Relaxed structures from a DFT study of InGaZnO4 (R3m) with Zr on 4% of the Zn sites (4.9×10²⁰ cm⁻³); crystal with Ga and Zn in separate layers, periodic array of neutral dopants, at the undoped r2SCAN lattice

They can include metastable forms, forms that only their symmetry keeps from distorting, and reference structures, such as a clean host or a free molecule. Many lattices were held, and may come from another functional.

A doped cell (25 Ga, 25 In, 100 O, 24 Zn and 1 Zr atoms), relaxed in r2SCAN on the undoped crystal's lattice:
175
Lattice="0 -9.557 -8.5883 8.2766 -4.7785 8.5883 -8.2766 -4.7785 8.5883" pbc="T T T"
Ga -1.65 -10.516 -6.076
Ga 1.65 -10.516 -6.076
O 0 -9.553 -6.051
Ga 0 -7.639 -6.079
O -1.647 -10.518 -4.105
O 1.647 -10.518 -4.105
O 0 -7.611 -4.125
In -1.692 -12.445 -3.123
In 1.692 -12.445 -3.123
In 0 -9.515 -3.123
In -4.979 -12.428 -3.045
In 4.979 -12.428 -3.045
In -3.315 -9.554 -3.047
In 3.315 -9.554 -3.047
In -1.658 -6.677 -3.045
In 1.658 -6.677 -3.045
In 0 -3.819 -3.046
O -3.296 -11.476 -1.994
O 0 -11.468 -1.972
O 3.296 -11.476 -1.994
O -1.642 -8.61 -1.994
O 1.642 -8.61 -1.994
O 0 -5.732 -1.986
Zn -3.409 -11.452 -0.04
Zr 0 -11.468 0.021
Zn 3.409 -11.452 -0.04
Zn -1.719 -8.524 -0.04
Zn 1.719 -8.524 -0.04
Zn 0 -5.712 -0.025
O -1.675 -12.435 0.495
O 1.675 -12.435 0.495
O -3.294 -9.567 0.547
O 3.294 -9.567 0.547
O 0 -9.534 0.495
O -4.981 -12.442 0.555
O 4.981 -12.442 0.555
O -1.647 -6.668 0.555
O 1.647 -6.668 0.555
O 0 -3.811 0.553
O 0 -11.468 2.357
Ga -3.324 -15.295 2.531
Ga 0 -15.28 2.532
Ga 3.324 -15.295 2.531
O -4.976 -14.341 2.523
O -1.664 -14.315 2.473
O 1.664 -14.315 2.473
O 4.976 -14.341 2.523
Ga -4.975 -12.434 2.531
Ga 4.975 -12.434 2.531
O -6.618 -11.471 2.503
O -3.297 -11.486 2.473
O 3.297 -11.486 2.473
O 6.618 -11.471 2.503
Ga -6.616 -9.559 2.525
Ga -3.301 -9.562 2.532
Ga 3.301 -9.562 2.532
Ga 6.616 -9.559 2.525
O -4.951 -8.61 2.498
O -1.633 -8.604 2.473
O 1.633 -8.604 2.473
O 4.951 -8.61 2.498
Ga -4.962 -6.694 2.525
Ga -1.652 -6.677 2.531
Ga 1.652 -6.677 2.531
Ga 4.962 -6.694 2.525
O -3.307 -5.736 2.503
O 0 -5.723 2.523
O 3.307 -5.736 2.503
Ga -3.316 -3.826 2.51
Ga 0 -3.816 2.512
Ga 3.316 -3.826 2.51
O -1.659 -2.869 2.537
O 1.659 -2.869 2.537
Ga -1.686 -12.442 2.627
Ga 1.686 -12.442 2.627
Ga 0 -9.522 2.627
O -3.297 -15.283 4.48
O 0 -15.27 4.476
O 3.297 -15.283 4.48
O -4.952 -12.417 4.48
O -1.621 -12.404 4.52
O 1.621 -12.404 4.52
O 4.952 -12.417 4.48
O -6.618 -9.552 4.472
O -3.292 -9.568 4.476
O 0 -9.596 4.52
O 3.292 -9.568 4.476
O 6.618 -9.552 4.472
O -4.969 -6.696 4.472
O -1.655 -6.705 4.48
O 1.655 -6.705 4.48
O 4.969 -6.696 4.472
O -3.341 -3.84 4.463
O 0 -3.813 4.483
O 3.341 -3.84 4.463
In 0 -17.204 5.544
In -4.967 -8.6 5.544
In 4.967 -8.6 5.544
In -6.625 -5.736 5.543
In -3.321 -5.743 5.543
In 0 -5.739 5.542
In 3.321 -5.743 5.543
In 6.625 -5.736 5.543
In -1.653 -14.343 5.586
In 1.653 -14.343 5.586
In -3.315 -11.463 5.586
In 3.315 -11.463 5.586
In -1.663 -8.6 5.586
In 1.663 -8.6 5.586
In 0 -11.468 5.678
O -1.654 -16.256 6.613
O 1.654 -16.256 6.613
O -3.316 -13.383 6.617
O 0 -13.399 6.646
O 3.316 -13.383 6.617
O -4.973 -10.507 6.613
O -1.672 -10.503 6.646
O 1.672 -10.503 6.646
O 4.973 -10.507 6.613
O -6.622 -7.645 6.601
O -3.319 -7.642 6.613
O 0 -7.64 6.617
O 3.319 -7.642 6.613
O 6.622 -7.645 6.601
O -4.968 -4.78 6.603
O -1.654 -4.762 6.594
O 1.654 -4.762 6.594
O 4.968 -4.78 6.603
Zn -1.69 -4.872 8.549
Zn 1.69 -4.872 8.549
Zn -1.643 -16.25 8.579
Zn 1.643 -16.25 8.579
Zn -3.306 -13.377 8.587
Zn 0 -13.389 8.616
Zn 3.306 -13.377 8.587
Zn -4.963 -10.5 8.579
Zn -1.663 -10.508 8.616
Zn 1.663 -10.508 8.616
Zn 4.963 -10.5 8.579
Zn -3.32 -7.655 8.579
Zn 0 -7.651 8.587
Zn 3.32 -7.655 8.579
Zn -6.625 -7.644 8.56
Zn 6.625 -7.644 8.56
Zn -4.985 -4.79 8.563
Zn 4.985 -4.79 8.563
O 0 -17.215 9.138
O -1.665 -14.345 9.142
O 1.665 -14.345 9.142
O -3.324 -11.472 9.142
O 0 -11.468 9.138
O 3.324 -11.472 9.142
O -4.976 -8.595 9.138
O -1.659 -8.588 9.142
O 1.659 -8.588 9.142
O 4.976 -8.595 9.138
O -6.631 -5.74 9.141
O -3.334 -5.738 9.143
O 0 -5.715 9.135
O 3.334 -5.738 9.143
O 6.631 -5.74 9.141
O 0 -13.384 11.08
Ga 0 -11.468 11.111
O -1.659 -10.51 11.08
O 1.659 -10.51 11.08
Ga -1.654 -8.596 11.113
Ga 1.654 -8.596 11.113
O -3.311 -7.641 11.092
O 0 -7.628 11.086
O 3.311 -7.641 11.092
O 0 -11.468 13.057
O -1.649 -8.601 13.06
O 1.649 -8.601 13.06
O 0 -9.558 15.189
Zn 0 -9.561 17.149
